First-principles data

[HSE06@PBE] LaLuO3 (P3m1, trigonal), -0.8% uniaxial deformation along [0001]: theoretical Eg^dir = 6.109 eV [expt.: LaLuO3 (Pnma): optical gap = 5.6 eV (at an unstated temperature, on a single crystal)]
[DFT (LDA)] InGaSb2 (P3m1): volume = 31 Å3/atom
[PET-MAD-S 1.6 (machine-learned potential)] Mo2Ru2CAs3 (P3m1): C44 = 92.69 GPa, Poisson's ratio (Voigt–Reuss–Hill average) = 0.316, polycrystalline longitudinal sound velocity = 5.265 km/s, speed of sound (shear waves, polycrystal) = 2.732 km/s, Debye temperature (elastic) = 378.1 K
[SevenNet-0 (machine-learned potential)] IrCu (P-6m2, hexagonal): volume = 14 Å3/atom
[PBE+D3(BJ)] In2SbAsSeTe5 (Pm, monoclinic), (001)-plane biaxial strain: +1%: longest Te–X distance (X = first-shell neighbor) = 3.104 Å, out-of-plane strain ε⊥ for the (001) orientation = -1.321 %
[DFT (PBEsol)] Ni4SiGe3 (Pm), -1% uniaxial strain along [010]: volume = 13 Å3/atom
[PET-OMat-S (machine-learned potential)] Ba3HfTi2O9 (Pmm2, orthorhombic), (100)-plane biaxial strain: -2.4%: volume = 13 Å3/atom
[DFT (r2SCAN)] Nb2CS MAX phase (P63/mmc) (remark: doubtful): density of states N(E) averaged over approximately EF ± 0.2 eV = 0.420 states/eV per atom